{"formula": "monoclinic Ag2Au3", "sg": "C2/m, monoclinic", "case": "(001) plane strained biaxially by +2.4%", "xc": "HSE06", "theoretical bandgap energy [eV]": 0.00}
{"formula": "rhombohedral cadmium telluride", "sg": "R3m, rhombohedral", "xc": "Stillinger-Weber (force field)", "volume [A^3/atom]": 34.0, "measured": "CdTe (F-43m): volume 34.01 Å³/atom (diffraction)"}
{"formula": "hexagonal Au5Ti", "sg": "P-62m, hexagonal", "xc": "PBEsol", "remark": "without LO-TO splitting", "highest Γ-point phonon frequency [cm^-1]": 200}
{"formula": "NiAs-type magnesium selenide", "sg": "P63/mmc, hexagonal", "case": "(0001) plane strained biaxially by +1.5%", "xc": "r2SCAN", "lattice parameter along the a axis [Å]": 3.899, "lattice constant c [Å]": 6.369, "theoretical density [g/cm³]": 4.091, "average nearest-neighbor distance ⟨d_NN⟩ [Å]": 2.757, "d_min(Mg–first shell) [Å]": 2.757, "distance from Mg to its farthest first-shell neighbor [Å]": 2.757, "measured": "unstrained MgSe (rock salt, Fm-3m): density 4.2 g/cm³"}